Computed values

DFT-PBE predicts that monoclinic lanthanum metaborate (C2, monoclinic) has a mean atomic volume of 12.0 Å^3/atom. As measured, LaB3O6 (C2/c) has a volume of 10.53 Å³/atom (diffraction).

DFT-r2SCAN predicts that HfWSi2 (Pmmm) (at 3 GPa) has a unit-cell parameter a of 3.442 Å, a cell parameter along the b axis of 3.927 Å, a unit cell dimension c of 4.556 Å, a ρ of 11.29 g/cc, an average nearest-neighbor distance ⟨d_NN⟩ of 2.611 Å and an average Hf-site bond length (12 nearest neighbors) of 2.824 Å.

PET-MAD-S 1.6 (machine-learned potential) gives orthorhombic TiWSi₄ (Amm2, orthorhombic) a lowest zone-center optical phonon frequency (negative if imaginary) of 140.4 1/cm.

RPBE predicts that scheelite-type yttrium vanadate (I4₁/a, tetragonal) (remark: doubtful) has a harmonic mean of the directional hole effective masses of 2.193 m₀.

PET-MAD-S 1.6 (machine-learned potential) predicts that trigonal Ba₃SrTa₂O₉ (P3̄m1, trigonal) (-0.8% (112̄0) biaxial strain) has an energy relative to the unstrained structure of 1.249 meV/atom and an average in-plane stress (tensile positive) of -1.655 GPa.

PET-OMat-S (machine-learned potential) gives hexagonal tantalum mononitride (P6₃/mmc, hexagonal) (-4.5% (0001) biaxial strain) an energy relative to the unstrained structure of 101.9 meV/atom and an average in-plane stress (tensile positive) of -36.18 GPa.

GFN1-xTB (tight binding) predicts that rhombohedral ordered Ga₀.₇₅Al₀.₂₅P₀.₇₅As₀.₂₅ (R3m, rhombohedral) (-1.5% (112̄0) biaxial strain) has an energy relative to the unstrained structure of 4.258 meV/atom and an average in-plane stress (tensile positive) of -2.072 GPa.

rev-vdW-DF2 predicts that trigonal SnZrMoSe₆ (P3m1, trigonal) has a unit-cell parameter a of 3.673 Å, a unit cell dimension c of 18.25 Å, a ρ of 6.072 g/cc and an average nearest-neighbor distance ⟨d_NN⟩ of 2.661 Å.

DFT-r2SCAN predicts that monoclinic ordered PtSi₀.₂₅Ge₀.₇₅ (Pm, monoclinic) has a formation enthalpy of -0.53 eV atom⁻¹.

PET-MAD-S 1.6 (machine-learned potential) predicts that tetragonal AuZn₂ (I4/mmm, tetragonal) (under uniaxial strain of +2.25% in the [110] direction, other dimensions fixed) has a lowest zone-center optical phonon frequency (negative if imaginary) of 91.75 1/cm.

mBJ predicts that tetragonal LaScNb₂O₈ (I4̄, tetragonal) (under uniaxial strain of +3% in the [001] direction, other dimensions fixed) (remark: doubtful) has a harmonic mean of the directional hole effective masses of 1.998 m₀.

DFT-r2SCAN gives Ca2CoReO6 (P21/c) a total magnetic moment per atom of 0.20 Bohr magnetons per atom.